Formula; Symmetry; Method; Remark; Incompressibility [GPa]; observed
Zr2Ge; P4/nmm; DFT-PBEsol; -; 125; -
tetragonal In2Pd; No. 140; SevenNet-l3i5 (machine-learned potential); -; 66; -
YPdHgGe2; I-4m2; DFT-PBEsol; -; 102; -
tetragonal Mg2CaBa; No. 123; MACE-MPA-0 (machine-learned potential); -; 20; -
YRhAu2; I4/mmm; MACE-MPA-0 (machine-learned potential); -; 127; -
monoclinic ZnSiAsSb; No. 9; PET-MAD-S 1.6 (machine-learned potential); -; 60; -
tetragonal ScRbO2; No. 122; MACE-MPA-0 (machine-learned potential); -; 50; -
trigonal SrBaS2O8; No. 164; DFT-PBEsol; -; 52; -
triclinic Ga3InTe4I4; No. 1; HSE06+D3(BJ); -; 19; -
triclinic AlLuIn2Se4S2; No. 1; DFT-PBEsol; -; 72; -
wulfenite (MoPbO4); -; DFT-PBEsol; -; 75; bulk modulus = 64 GPa (scheelite, single crystal, single-crystal x-ray diffraction up to 4 GPa)
rhombohedral In2CdSiO6; No. 148; DFT (r2SCAN); -; 167; -
cubic SnCu4Co; No. 216; HSEsol; not the ground state; 124; -
hexagonal Co3AlGe2; No. 191; MACE-MPA-0 (machine-learned potential); -; 163; -
Zr2ZnSi2; C2/c; PET-OMat-S (machine-learned potential); -; 124; -
monoclinic SiGeS4; No. 4; SevenNet-l3i5+D3(BJ) (machine-learned potential); -; 18; -
Sr2ZnNBi; P21/m; DFT-PBEsol; -; 46; -
triclinic ZnMg3Cd2Te6; No. 1; DFT-PBEsol; -; 40; -
hexagonal Zn4AuHf; No. 191; DFT-PBEsol; -; 125; -
rhombohedral CdMgO2; No. 160; PET-MAD-S 1.6 (machine-learned potential); -; 111; -
tetragonal SnAg2Au2Sb; No. 107; DFT-PBEsol; -; 102; -
orthorhombic NbScB2; No. 38; SevenNet-l3i5 (machine-learned potential); -; 174; -
hexagonal Ta2ZrSiC2; No. 186; DFT-PBEsol; -; 229; -
LaAgZn2; F-43m; HISS; -; 64; -
trigonal ZrCdSeO6; No. 149; LDA+U; -; 135; -
Ge4S7Te; R3m; hybrid DFT (HSE06); -; 55; -
BaTiMnSb2O; Pmmm; DFT-PBEsol; -; 68; -
trigonal AlGa3In2N6; No. 156; PET-MAD-S 1.6 (machine-learned potential); -; 172; -
orthorhombic AgNaSe; No. 67; MACE-MPA-0 (machine-learned potential); doubtful: it relaxed to a cell whose proportions differ from the given one's by over 8%; 24; -
monoclinic IrSbP; No. 14; SevenNet-0 (machine-learned potential); -; 121; -
tetragonal In2Pt2CdAl; No. 115; DFT-PBEsol; -; 112; -
LaAl4AgS8; R3m; DFT-PBEsol; -; 73; -